Simulation summary

## 2H-WSe<sub>2</sub>, Ge<sub>W</sub>, 1 in 18
DSH results
total spin moment m<sub>s</sub> of the cell: 2 Bohr magnetons
maximum atom-resolved spin moment: 0.218 Bohr magnetons

## InAl7P4As4 (space group Pm), neutral As-on-Al antisite (site 7 of 7), 32-atom cell
DD-RSH-CAM results
theoretical largest energy gap near the Fermi level: 0.760 eV
theoretical HOMO-LUMO energy gap ΔE<sub>HL</sub>: 0.760 eV

## PtSnTiSe<sub>6</sub> (space group P312), nanosheet, 1 layer
HSE06 results
remark: doubtful: it includes the strain energy of another functional's geometry
E<sub>form</sub>: -0.68 eV/atom

## HgCs<sub>2</sub>ClBr<sub>3</sub> (space group Immm)
HSE06 results
mean atomic volume: 39.7 Å^3/atom

## anti-bixbyite Zn<sub>3</sub>N<sub>2</sub>, S<sub>N</sub> (site 2 of 2), 1 in 16
optB88-vdW results
remark: doubtful: it includes the strain energy of another functional's geometry
energy of substitution: 0.12 eV

## GaBa<sub>2</sub>Te<sub>4</sub> (space group P2<sub>1</sub>/m), P<sub>Te</sub> (site 2 of 3), 1 in 16
HSE06 results
remark: doubtful: the k-mesh, or the interpolation on it, may be too coarse
electronic DOS in a window of about ±0.4 eV centered on the Fermi energy: 0.230 states/eV per atom

## AlFe<sub>2</sub> (space group I4<sub>1</sub>/amd)
HSE06 results
theoretical bandgap energy: 0.00 eV

## ZnCdMg<sub>2</sub>Te<sub>4</sub> (space group Amm2)
LDA results
theoretical largest energy gap near the Fermi level: 1.215 eV
theoretical HOMO-LUMO energy gap ΔE<sub>HL</sub>: 1.215 eV

## V6FeIr (space group Pm-3)
BEEF-vdW results
electronic DOS in a window of about ±0.4 eV centered on the Fermi energy: 0.862 states/eV per atom

## Mg<sub>2</sub>SrP<sub>2</sub>O<sub>8</sub> (space group P-3)
SevenNet-0 (machine-learned potential) results
stiffness matrix element C44: 24.82 GPa
isotropic Poisson ratio (VRH): 0.335
isotropic aggregate V<sub>P</sub>: 6.207 km s⁻¹
polycrystalline shear wave velocity: 3.094 km s⁻¹
Θ<sub>D</sub> (elastic): 421.9 K

## AsS (space group C2/m), F<sub>i</sub><sup>×</sup>, 36-atom cell, As-rich
OFR2 results
remark: doubtful: it includes the strain energy of another functional's geometry
energy of formation: -2.38 eV

## alpha-CrSr<sub>2</sub>O<sub>4</sub>(001) slab, 18.8 Å film
r2SCAN results
theoretical bandgap energy: 0.00 eV
expt.: CrSr2O4 (I4/mmm): band gap = 0.3 eV (film, in-plane optical conductivity)

## Cu<sub>5</sub>Pd<sub>6</sub>Ge(010) slab (space group Cmmm), 12.6 Å film
HSE06 results
WF: 4.62 eV

## PbZn3SSe3 (space group Pmm2)
MS2 results
remark: doubtful: it includes the strain energy of another functional's geometry
E<sub>form</sub>: -0.51 eV/atom

## PtMnSe<sub>4</sub> (space group C2/m), nanosheet, 1 layer
HSE06 results
remark: not the ground state
maximum atom-resolved spin moment: 3.679 Bohr magnetons

## Ga<sub>2</sub>MoTi<sub>2</sub>(100) slab (space group P4/mbm), 13.5 Å film
vdW-DF-cx results
electronic DOS in a window of about ±0.2 eV centered on the Fermi energy: 0.910 states/eV per atom

## YCuMnTe3 (space group Cmcm), Fe substituting for Mn, 1 in 6
MVS results
electronic DOS in a window of about ±0.4 eV centered on the Fermi energy: 0.105 states/eV per atom
electron spin polarization in an energy window around E<sub>F</sub>: -40.77 %
total spin moment m<sub>s</sub> of the cell: 29 Bohr magnetons
maximum atom-resolved spin moment: 4.364 Bohr magnetons

## Pb<sub>6</sub>S<sub>5</sub> (space group C2/m)
PET-MAD-S 1.6 (machine-learned potential) results
remark: without LO-TO splitting
highest phonon wavenumber at q = 0 (without LO–TO splitting): 224 cm^-1

## Ga<sub>6</sub>Nd (space group P4/nbm), Lu<sub>Nd</sub>, 1 in 4
PBEsol results
a-axis length: 5.880 Å
cell parameter along the c axis: 7.595 Å
average bond length at the dopant site (12 nearest neighbors): 3.129 Å
relative change in volume per atom: -1.234 %

## Cu<sub>4</sub>La<sub>2</sub>CaSi<sub>4</sub> (space group Immm), La<sub>Cu</sub><sup>×</sup> (4-fold site), 33-atom cell, from the pure elements
LDA results
remark: doubtful: it includes the strain energy of another functional's geometry
energy of formation: 2.11 eV

## Pd4Au5, (001) film, about 12 Å thick ({100} on the underlying cubic axes), with Zn for the outermost Au
PBEsol results
WF: 4.89 eV

## Al<sub>2</sub>GeS(110) slab (space group I-42d), 9.9 Å film
LDA results
E<sub>vac</sub> − E<sub>CBM</sub>: 4.61 eV

## AlCu<sub>3</sub>Te<sub>4</sub> (space group I-42m), v<sub>Al</sub><sup>×</sup>, 32-atom cell
HSE06 results
electronic DOS in a window of about ±0.4 eV centered on the Fermi energy: 0.542 states/eV per atom

## V<sub>2</sub>Mo<sub>2</sub>S<sub>3</sub>Te<sub>5</sub> (space group P3m1), In<sub>Mo</sub> (site 1 of 2), 1 in 6
HSE06 results
total spin moment m<sub>s</sub> of the cell: 10.36 Bohr magnetons
maximum atom-resolved spin moment: 1.701 Bohr magnetons